crystal, symmetry, case, expt., method, remark, result
In2ICl, #12, -, -, MACE-MPA-0 (machine-learned potential), doubtful: it relaxed to a cell whose proportions differ from the given one's by over 8%, G_Hill 3.43 GPa; Hill-averaged Young's modulus 8.76 GPa; highest phonon frequency at q = 0 for the cell used in the calculation 211.1 cm^-1; Poisson's ratio (Hill) 0.276; aggregate compressional wave velocity VP 1.723 km/s; transverse wave speed cT in a polycrystalline solid 0.959 km/s
Cd2Pb2ZnSe5, #160, -, -, DFT (LDA), -, mh* (harmonic average over directions) 0.743 m0
MnP-type NiSi, Pnma, -3% uniaxial strain along [001], unstrained NiSi (Pnma): volume = 12.15 Å³/atom (diffraction), DFT-HSE06, -, cell volume per atom 12 Å³ per atom
KNaLi2Se2, #99, -, -, DFT-r2SCAN, -, CBM effective mass 0.30 m0
Co3Ag2Al, #12, -, -, rev-vdW-DF2, doubtful: it includes the strain energy of another functional's geometry, formation energy 0.2 eV atom⁻¹
HfTaNb4N6, #187, -, -, GAM, -, "near-Fermi-level density of states (DOS, window half-width ≈ 0.4 eV) 0.257 states/eV per atom"
Ca2MgS3, #164, -, -, DFT-PBEsol, -, CBM effective mass 0.42 m0
TaAlSn, #74, -, -, PET-OMat-S (machine-learned potential), -, B0 93 GPa